First-principles data

Calculations on a freestanding sheet of Ga2SeS with r2SCAN (remark: doubtful) yield a conduction-band effective mass of 0.45 mₑ.
Calculations on Hf2TiNiSi8 (Pm) (biaxially strained by +4.5% in the (001) plane, cell otherwise fixed) with PBEsol yield an average nearest-neighbour interatomic distance of 2.473 Å, a minimum first-shell distance around Ni of 2.252 Å and a longest Ni bond length in the first coordination shell of 2.494 Å.
With PBEsol, we obtain for In4Te2SeS (I-4m2) an electronic DOS in a window of about ±0.2 eV centered on the Fermi energy of 0.421 states/eV per atom.
In the lab, K3NaCr2O8 (P-3m1) shows a volume of 15.96 Å³/atom (diffraction). Calculations on glaserite-type K3NaCr2O8 with PBE yield an average volume per atom of 17 Å^3/atom.
Calculations on Na2Bi2S3Se (Imm2) with PBEsol (remark: doubtful: it includes the strain energy of another functional's geometry) yield a ΔHf of -0.7 eV atom⁻¹.
With rev-vdW-DF2, we obtain for PbSnSSe (Pm) (biaxially strained by -3% in the (001) plane) a calculated Eg^dir of 0.718 eV.
With optB88-vdW, we obtain for InGa3Se3S (P3m1) (-1% biaxial strain in the (0001) plane) a calculated band gap Eg of 0.8 eV.
Calculations on KO3Br (R3m) (biaxially strained by -2% in the (0001) plane) with PBE+D3 yield a mh* (harmonic average over directions) of 1.478 mₑ, a strain-induced change in total energy of 2.283 meV/atom and a mean in-plane normal stress in the tension-positive convention of -0.987 GPa.